PBEsol predicts that Sc2InN3 (space group #12) has a volume of 11.7 Å³ per atom.
PBEsol predicts that Co2InSb (space group C2/m) (-4.5% biaxial strain in the (100) plane) has a volume of 15.3 Å³ per atom.
PET-OMAD-S (machine-learned potential) gives Au ((001)-plane biaxial strain: +1.6%) a volume of 17.0 Å³ per atom. Measurements on unstrained Au (Fm-3m) find a volume of 16.88 Å³/atom (293 K, diffraction).
LDA gives AlB3P4 (space group P-43m) a volume of 13.4 Å³ per atom.
MACE-MPA-0 (machine-learned potential) gives Ba2SrTi3O9 (space group #156) a volume of 13.1 Å³ per atom.
r2SCAN gives Pd a volume of 15.0 Å³ per atom. In the lab, it shows a volume of 14.75 Å³/atom (diffraction).
PBEsol gives Rh5B4 (space group #194) (under an applied pressure of 10 GPa) a volume of 10.3 Å³ per atom. When Rh5B4 (P63/mmc) at ambient pressure is measured, the volume is 10.72 Å³/atom (diffraction).
PET-OMat-S (machine-learned potential) gives LiAuCuTl (space group #216) a volume of 16.8 Å³ per atom.